First-principles data

crystal, symmetry, case, method, remark, result, experiment
sodium lithium tin oxide NaLi3Sn2O6, "P1, No. 1", -, PBEsol, -, conduction-band effective mass 0.42 m0, -
hafnium niobium telluride HfNb2Te6, "P-31m, No. 162", -, PBEsol+DMFT, -, long-time d-shell moment in the paramagnet (maximum over sites) 0.265 Bohr magnetons; highest instantaneous on-site magnetic moment of the d electrons 1.785 Bohr magnetons; quasiparticle mass enhancement 1.159, -
FeAu3, Pmmn, on the lattice of TaAu3, PBEsol, -, density of states N(E) averaged over approximately EF ± 0.2 eV 0.772 states/eV per atom; spin polarization ratio near the Fermi energy -63.20 %; maximum local spin moment 3.233 Bohr magnetons, "unstrained FeAu3 (alloy, Fm-3m): ordered moment 3 μB (for Fe, SQUID magnetometry)"
intermetallic Zr4AgGa, "I422, No. 97", uniaxially strained by -1.6% along [100], HISS, -, calculated band gap Eg 0.0 eV, -
zirconium molybdenum titanium silicide Zr2MoTiSi4, "Pm, No. 6", -, SCAN, doubtful: it includes the strain energy of another functional's geometry, E_f -0.7 eV per atom, -
intermetallic TiOsTl2, "F-43m, No. 216", -, RPA@r2SCAN, -, E_f 0.6 eV per atom, -
titanium palladium arsenide Ti6PdAs2, "P-62m, No. 189", -, PET-OMat-S (machine-learned potential), -, compression modulus 133 GPa, -
lutetium hafnium germanide LuHfGe4, "Pm, No. 6", -, rev-vdW-DF2, -, calculated band gap Eg 0.0 eV, -
MgGeSbAsO8, "Cm, No. 8", -, r2SCAN, doubtful, hole effective mass mh* harmonically averaged over directions 1.714 m0, -
hafnium titanium sulfide HfTiS4, "P-3m1, No. 164", (0001)-plane biaxial strain: +2.4%, rev-vdW-DF2, -, average volume per atom 21 Å^3/atom, -
KNaTl2I4, P2/m, -3% uniaxial strain along [100], r2SCAN, -, average volume per atom 41 Å^3/atom, -
HfTiGeSi3, "C2, No. 5", -, HSE06, -, E_f -0.5 eV per atom, -